Within rVV10, NdAlGe (space group I4₁md, #109) is found to have a longitudinal speed of sound of 4.83 km/s, a transverse speed of sound of 2.85 km/s and a Debye temperature of 330 K.
Within PBE0, orthoferrite TmFeO₃ (remark: 4f levels left out) is found to have a theoretical band gap of 4.43 eV.
FeGe2 (space group I4/mcm) was studied in BEEF-vdW, where its spin moment of Fe equals 1.71 μB. When FeGe2 (I4/mcm) is measured, the ordered moment is 1.2 μB (for Fe).
B1 MgO was studied in HSE06, where its lattice constant a equals 4.203 Å. As measured, it has a = 4.203 Å (rock salt, 298 K).
cubic CaF₂ was studied in r²SCAN+D3, where its formation energy equals -4.29 eV/atom. In experiments on it, the formation enthalpy is -1219.6 kJ/mol, or -4.2134 eV/atom (fluorite, 298 K).
NaLuS₂ (space group R3̄m, #166) was studied in r²SCAN+D4, where its theoretical least direct gap equals 3.65 eV.
Within r2SCAN, antimonselite (Sb₂Se₃) is found to have a static dielectric constant of 60.8. Experiment gives Sb2Se3 (Pnma) a static permittivity of 110 (approximate, at 10 GHz).
Within r²SCAN0, LiNb₃O₈ (space group P2₁/c, #14) is found to have a static dielectric constant of 32.8. Experiment gives LiNb3O8 (P21/c) a static permittivity of 34.
skutterudite RhSb₃ (single point on the r2SCAN geometry) was studied in HSE06 with spin-orbit coupling, where its theoretical band gap equals 0.10 eV.
Within PBE+D3, half-Heusler TiCoSb (space group F4̄3m, #216) is found to have a longitudinal speed of sound of 5.89 km/s, a transverse speed of sound of 3.29 km/s and a Debye temperature of 428 K. In the lab, it shows a longitudinal speed of sound of 5.691 km/s (half-Heusler, ceramic), a transverse speed of sound of 3.237 km/s and a Debye temperature of 416 K (polycrystal, from elastic constants, from speeds of sound).
Within HSE06, K₂CrO₄ (space group Pnma, #62) (remark: without LO-TO splitting) is found to have a highest zone-center phonon of 992 cm-1.
Within revPBE+D3, hexagonal close-packed Zr is found to have an isotropic shear modulus of 35.4 GPa, an isotropic Young's modulus of 95.0 GPa, an isotropic Poisson's ratio of 0.341, an elastic constant C11 of 155 GPa, an elastic constant C12 of 65.9 GPa and an elastic constant C13 of 69.9 GPa. When Zr (P63/mmc) is measured, the shear modulus is 36.2 GPa (hcp, commercially pure (unalloyed reactor grade and grade 702)), the Young's modulus is 98 GPa (hcp), the Poisson's ratio is 0.332 (single crystal, Hill average of measured single-crystal constants), the C11 is 143.4 GPa (hcp, single crystal, 298 K), the C12 is 72.8 GPa (hcp, single crystal, 298 K) and the C13 is 65.3 GPa (single crystal, ultrasonic).
Within revPBE, rhombohedral Bi (space group R3̄m, #166) is found to have an isotropic shear modulus of 10.1 GPa, an isotropic Young's modulus of 26.5 GPa, an isotropic Poisson's ratio of 0.307, an elastic constant C11 of 59.6 GPa, an elastic constant C12 of 20.6 GPa and an elastic constant C13 of 15.5 GPa. Experimentally, it has a shear modulus of 12 GPa (cast), a Young's modulus of 32 GPa (rhombohedral), a Poisson's ratio of 0.33 (polycrystal, 295 K), a C11 of 63.4 GPa (at 290 K, by ultrasonic pulse echo overlap, on a single crystal), a C12 of 24.52 GPa (290 K, ultrasonic pulse echo overlap) and a C13 of 24.7 GPa (trigonal, single crystal, 298 K, adiabatic).
ZrCl₃ (space group P6₃/mcm, #193) was studied in rVV10, where its magnetic moment equals 0.00 μB/atom.
Cs5P5Se12 (space group P-4) was studied in BEEF-vdW, where its formation energy equals -0.64 eV/atom.
Within PBEsol, BaSm₂ZnO₅ (space group Pnma, #62) is found to have a static dielectric constant of 23.9. Measurements on it find a static permittivity of 19.5 (ceramic, microwave frequency).